At the r²SCAN level, monoclinic Ga₅AlN₂As₄ (Cm) shows a volume of 18.4 Å³/atom. According to HSE, orthorhombic GaAl₄PSb₄ (Imm2) has a volume of 27.3 Å³/atom. According to GGA-PBEsol, tetragonal RbLiWO₄ (I4̄) has a volume of 18.6 Å³/atom. At the r²SCAN level, orthorhombic ordered Hg₀.₆Zn₀.₄Te (Imm2) shows a volume of 32.5 Å³/atom. At the GGA-PBEsol level, Y2Fe3RuAs2P2 (C2) shows a volume of 14.8 Å³/atom. According to GGA-PBEsol, monoclinic ordered Cd₀.₇₅Hg₀.₂₅S (Pm) has a volume of 25.0 Å³/atom. According to MACE-MPA-0 (machine-learned potential), tetragonal ZrNb₅Au₂ (P4̄m2) has a volume of 18.2 Å³/atom. At the GGA-PBEsol level, tetragonal Fr₂PtH₂ (I4/mmm) shows a volume of 26.0 Å³/atom. At the MACE-MPA-0 (machine-learned potential) level, Sc4Pt2CuZn (R-3m) shows a volume of 17.9 Å³/atom. At the r²SCAN level, tetragonal Nb₈Mo (I4/mmm) shows a volume of 17.7 Å³/atom. At the HSE level, MgPt4Ni4 (I4/mmm) (remark: doubtful) shows a volume of 13.8 Å³/atom. At the r²SCAN level, triclinic Ni₃Fe₂Pt (P1) shows a volume of 11.9 Å³/atom. At the PET-OMat-S (machine-learned potential) level, Pd4AuCu (P4/mmm) shows a volume of 15.2 Å³/atom. At the r²SCAN level, monoclinic Zr₂PtGe (P2₁/m) shows a volume of 19.4 Å³/atom. At the r²SCAN level, triclinic In₂GeS₅ (P1) shows a volume of 28.3 Å³/atom. According to HSE, orthorhombic MoB (Pnma) has a volume of 10.2 Å³/atom. Measurements on MoB (I41/amd) find a volume of 10.23 Å³/atom (diffraction). According to r²SCAN, monoclinic Nb₄Co₃Ni₃Al₂ (Pm) has a volume of 13.1 Å³/atom. At the GGA-PBEsol level, hexagonal Ru₃Ni₃GeSi₂ (P6̄2m) shows a volume of 12.0 Å³/atom. According to HSE, KAlSTe (I212121) has a volume of 31.1 Å³/atom. According to GGA-PBEsol, Mn2IrAl (F-43m) (remark: doubtful) has a volume of 12.5 Å³/atom. According to PET-OMAD-S (machine-learned potential), tetragonal Hf₂MoSi₂ (P4/mbm) has a volume of 16.3 Å³/atom. At the GGA-PBEsol level, orthorhombic Y₃Ge₄ (Cmcm) shows a volume of 21.4 Å³/atom. At the r2SCAN+D3(BJ) level, monoclinic PdNb₂Te₆ (C2/m) shows a volume of 27.1 Å³/atom. At the r2SCAN+D3(BJ)-ATM level, orthorhombic Au₆CuAl₂ (Fmmm) shows a volume of 16.0 Å³/atom.